Computed values

- CuAu$_{2}$ (space group P$\bar{3}$m1, no. 164), (0001) face, 6.6 Å film: PBEsol γ$_{surf}$ 0.83 J/m2
- SiO$_{2}$ (space group C222$_{1}$, no. 20): rigid-ion Morse (force field) atomic volume 15.2 A^3/atom [experiment: volume = 15.08 Å³/atom (diffraction)]
- NiCoSi$_{2}$ (space group P2$_{1}$, no. 4): PBE enthalpy of formation -0.52 eV/atom
- Al$_{3}$PAs$_{2}$ (space group P3m1, no. 156): PBE unit-cell parameter a 3.999 angstrom, lattice constant c 9.796 angstrom, density 3.204 g/cm^3, mean NN distance 2.431 angstrom, minimum interatomic distance 2.387 angstrom
- SnSi$_{2}$CGe$_{2}$ (space group Imm2, no. 44), neutral vacancy on the silicon sublattice (next to 4 Ge), 30-atom cell, from the pure elements: PBE formation energy 0.09 eV
- In$_{3}$Te$_{4}$ (space group R$\bar{3}$m, no. 166), 2D slab, 2 layers: LDA calculated band gap E$_{g}$ 0.00 eV
- Se$_{2}$S$_{7}$ (space group P1, no. 1): PBE+D3(BJ) (remark: doubtful) reciprocal of the direction-averaged inverse hole effective mass 0.586 m_0
- NbZrCN (space group P4/mmm, no. 123), under +3.6% of biaxial strain in the (001) plane (on the ordered crystal's own axes): WC electronic DOS in a window of about ±0.4 eV centered on the Fermi energy 0.375 states/eV per atom
- ordered Mg$_{0.75}$Zn$_{0.25}$O (space group Pmm2, no. 25), neutral vacancy on the oxygen sublattice (site 1 of 4), under +0.75% of biaxial strain in the (010) plane ({0001} on the underlying hexagonal axes), 32-atom cell, from the pure elements: MACE-MPA-0+D3(BJ) (machine-learned potential) formation energy 5.99 eV
- PdNi (space group C2/m), (001) surface, 17.3 Å film: PBEsol total magnetic moment per atom 0.53 μB per atom
- ordered PtSe$_{0.25}$S$_{1.75}$ (space group P3m1, no. 156), 2D slab, 1 layer: PET-OMAD-S+D3(BJ) (machine-learned potential) enthalpy of formation -0.31 eV/atom
- fluorite-type PbF$_{2}$, (111) face, 6.8 Å film: HSE06@PBE calculated band gap E$_{g}$ 5.70 eV [experiment: bulk PbF2 (cubic, Fm-3m): band gap = 5.0 eV]
- pyrite IrO$_{2}$, substitutional phosphorus impurity at the oxygen site, 12.5% P: LDA (remark: doubtful) electronic DOS in a window of about ±0.4 eV centered on the Fermi energy 0.467 states/eV per atom
- ZrGeSi (space group C2/c, no. 15), (001) face, 6.8 Å film: PBEsol workfunction 3.66 eV
- orthorhombic CuSe$_{2}$, neutral copper-on-selenium antisite, 24-atom cell: PBEsol average outward breathing displacement of the defect's nearest neighbours 0.043 angstrom, maximum change in position of a host atom 0.231 angstrom
- As2 Br2 Hf1 Ti1 (space group Pm), ultrathin sheet, thickness of 2 layers: PBE+D3(BJ) mean NN distance 2.592 angstrom, thickness d from the bottommost to the topmost atom 9.450 angstrom, average interlayer spacing 6.185 angstrom